Simulation summary

Within Boltzmann equation in r2SCAN+U, BaCoO2 (P3121) (remark: without scattering by spins) is found to have a κ_lat anisotropy ratio (max/min) at 300 K from BTE calculations using r2SCAN with a Hubbard U correction of 1.15, a smallest principal value of the lattice thermal conductivity tensor at 300 K from the Boltzmann transport equation with r²SCAN+U of 2.49 W m⁻¹ K⁻¹ and a κl,avg at T = 300 K from r²SCAN+U of 2.61 W m⁻¹ K⁻¹.
monoclinic sodium nickel oxide was studied in Boltzmann equation in r2SCAN+U (remark: without scattering by spins), where its κ_lat anisotropy ratio (max/min) at 300 K from BTE calculations using r2SCAN with a Hubbard U correction equals 3.62, its smallest principal value of the lattice thermal conductivity tensor at 300 K from the Boltzmann transport equation with r²SCAN+U equals 8.35 W m⁻¹ K⁻¹ and its κl,avg at T = 300 K from r²SCAN+U equals 17.3 W m⁻¹ K⁻¹.
Experiment gives CuFeO2 (R-3m) a thermal conductivity of 6 W/(m K) (304 K). delafossite cuprous ferrite was studied in Boltzmann equation in r2SCAN+U (remark: without scattering by spins), where its κ_lat anisotropy ratio (max/min) at 300 K from BTE calculations using r2SCAN with a Hubbard U correction equals 2.00, its smallest principal value of the lattice thermal conductivity tensor at 300 K from the Boltzmann transport equation with r²SCAN+U equals 16.96 W m⁻¹ K⁻¹, its κl,avg (300 K, phonon BTE, r2SCAN+U) equals 22.60 W m⁻¹ K⁻¹ and its average lattice thermal conductivity at 300 K for a grain size of 20 nm (r2SCAN+U) equals 6.79 W m⁻¹ K⁻¹.
Within Boltzmann equation in r2SCAN+U, Co2Mn3O8 (Pmn21) (remark: without scattering by spins) is found to have a κ_lat anisotropy ratio (max/min) at 300 K from BTE calculations using r2SCAN with a Hubbard U correction of 2.19, a smallest principal value of the lattice thermal conductivity tensor at 300 K from the Boltzmann transport equation with r²SCAN+U of 10.42 W m⁻¹ K⁻¹ and a κl,avg at T = 300 K from r²SCAN+U of 18.4 W m⁻¹ K⁻¹.
Within Boltzmann equation in r2SCAN+U, Rb5GdMo4O16 (P2/m) (remark: without scattering by spins) is found to have a κ_lat anisotropy ratio (max/min) at 300 K from BTE calculations using r2SCAN with a Hubbard U correction of 1.12, a smallest principal value of the lattice thermal conductivity tensor at 300 K from the Boltzmann transport equation with r²SCAN+U of 0.65 W m⁻¹ K⁻¹, a κl,avg (300 K, phonon BTE, r2SCAN+U) of 0.69 W m⁻¹ K⁻¹ and an average lattice thermal conductivity at 300 K for a grain size of 50 nm (r2SCAN+U) of 0.60 W m⁻¹ K⁻¹.
gamma-nickel orthosilicate was studied in Boltzmann equation in r2SCAN+U (remark: without scattering by spins), where its κ_lat anisotropy ratio (max/min) at 300 K from BTE calculations using r2SCAN with a Hubbard U correction equals 1.00, its r2SCAN+U phonon thermal conductivity at 300 K in the direction of poorest heat conduction equals 28.5 W m⁻¹ K⁻¹ and its κl,avg (300 K, phonon BTE, r2SCAN+U) equals 28.49 W m⁻¹ K⁻¹.
CuV2O6 (P-1) was studied in Boltzmann equation in r2SCAN+U (remark: without scattering by spins), where its κ_lat anisotropy ratio (max/min) at 300 K from BTE calculations using r2SCAN with a Hubbard U correction equals 2.88, its smallest principal value of the lattice thermal conductivity tensor at 300 K from the Boltzmann transport equation with r²SCAN+U equals 2.69 W m⁻¹ K⁻¹, its κl,avg (300 K, phonon BTE, r2SCAN+U) equals 5.15 W m⁻¹ K⁻¹ and its average lattice thermal conductivity at 300 K for a grain size of 20 nm (r2SCAN+U) equals 3.47 W m⁻¹ K⁻¹.
AlMoO4 (Cmmm) was studied in Boltzmann equation in r2SCAN+U (remark: without scattering by spins), where its κ_lat anisotropy ratio (max/min) at 300 K from BTE calculations using r2SCAN with a Hubbard U correction equals 1.31, its smallest principal value of the lattice thermal conductivity tensor at 300 K from the Boltzmann transport equation with r²SCAN+U equals 18.24 W m⁻¹ K⁻¹ and its κl,avg at T = 300 K from r²SCAN+U equals 21.8 W m⁻¹ K⁻¹.
Within Boltzmann equation in r2SCAN+U, NiC2O4 (P21/c) (remark: without scattering by spins) is found to have a κ_lat anisotropy ratio (max/min) at 300 K from BTE calculations using r2SCAN with a Hubbard U correction of 2.59, a r2SCAN+U phonon thermal conductivity at 300 K in the direction of poorest heat conduction of 5.07 W m⁻¹ K⁻¹ and a κl,avg (300 K, phonon BTE, r2SCAN+U) of 8.06 W m⁻¹ K⁻¹.
Experiment gives CoGa2O4 (Fd-3m) a thermal conductivity of 13.4 W/(m K) (spinel, single crystal, 298 K). Within Boltzmann equation in r2SCAN+U, CoGa2O4 (Fd-3m) (remark: without scattering by spins) is found to have a κ_lat anisotropy ratio (max/min) at 300 K from BTE calculations using r2SCAN with a Hubbard U correction of 1.00, a smallest principal value of the lattice thermal conductivity tensor at 300 K from the Boltzmann transport equation with r²SCAN+U of 24.15 W m⁻¹ K⁻¹ and a κl,avg at T = 300 K from r²SCAN+U of 24.15 W m⁻¹ K⁻¹.
Within Boltzmann equation in r2SCAN+U, BaBi3Fe3TiO12 (R3) (remark: without scattering by spins) is found to have a κ_lat anisotropy ratio (max/min) at 300 K from BTE calculations using r2SCAN with a Hubbard U correction of 1.10, a smallest principal value of the lattice thermal conductivity tensor at 300 K from the Boltzmann transport equation with r²SCAN+U of 1.84 W m⁻¹ K⁻¹ and a κl,avg at T = 300 K from r²SCAN+U of 1.91 W m⁻¹ K⁻¹.
As measured, CaMnO3 (Pnma) has a thermal conductivity of 4.15 W/(m K) (295 K). CaMnO3 (Pnma) was studied in Boltzmann equation in r2SCAN+U (remark: without scattering by spins), where its κ_lat anisotropy ratio (max/min) at 300 K from BTE calculations using r2SCAN with a Hubbard U correction equals 1.05, its smallest principal value of the lattice thermal conductivity tensor at 300 K from the Boltzmann transport equation with r²SCAN+U equals 8.48 W m⁻¹ K⁻¹, its κl,avg (300 K, phonon BTE, r2SCAN+U) equals 8.76 W m⁻¹ K⁻¹ and its average lattice thermal conductivity at 300 K for a grain size of 20 nm (r2SCAN+U) equals 4.12 W m⁻¹ K⁻¹.
wolframite-type manganese molybdate was studied in Boltzmann equation in r2SCAN+U (remark: without scattering by spins), where its κ_lat anisotropy ratio (max/min) at 300 K from BTE calculations using r2SCAN with a Hubbard U correction equals 2.60, its smallest principal value of the lattice thermal conductivity tensor at 300 K from the Boltzmann transport equation with r²SCAN+U equals 2.73 W m⁻¹ K⁻¹, its κl,avg (300 K, phonon BTE, r2SCAN+U) equals 4.77 W m⁻¹ K⁻¹ and its average lattice thermal conductivity at 300 K for a grain size of 20 nm (r2SCAN+U) equals 2.9 W m⁻¹ K⁻¹.
Ca2VO3 (P-3m1) was studied in Boltzmann equation in r2SCAN+U (remark: without scattering by spins), where its κ_lat anisotropy ratio (max/min) at 300 K from BTE calculations using r2SCAN with a Hubbard U correction equals 1.11, its r2SCAN+U phonon thermal conductivity at 300 K in the direction of poorest heat conduction equals 24.2 W m⁻¹ K⁻¹ and its κl,avg (300 K, phonon BTE, r2SCAN+U) equals 25.89 W m⁻¹ K⁻¹.
murdochite-type Ni6MnO8 (Fm-3m) was studied in Boltzmann equation in r2SCAN+U (remark: without scattering by spins), where its κ_lat anisotropy ratio (max/min) at 300 K from BTE calculations using r2SCAN with a Hubbard U correction equals 1.00, its r2SCAN+U phonon thermal conductivity at 300 K in the direction of poorest heat conduction equals 16.74 W m⁻¹ K⁻¹ and its κl,avg (300 K, phonon BTE, r2SCAN+U) equals 16.74 W m⁻¹ K⁻¹.
Within Boltzmann equation in r2SCAN+U, hetaerolite (zinc manganite) (remark: without scattering by spins) is found to have a κ_lat anisotropy ratio (max/min) at 300 K from BTE calculations using r2SCAN with a Hubbard U correction of 1.64, a smallest principal value of the lattice thermal conductivity tensor at 300 K from the Boltzmann transport equation with r²SCAN+U of 13.69 W m⁻¹ K⁻¹ and a κl,avg at T = 300 K from r²SCAN+U of 19.51 W m⁻¹ K⁻¹.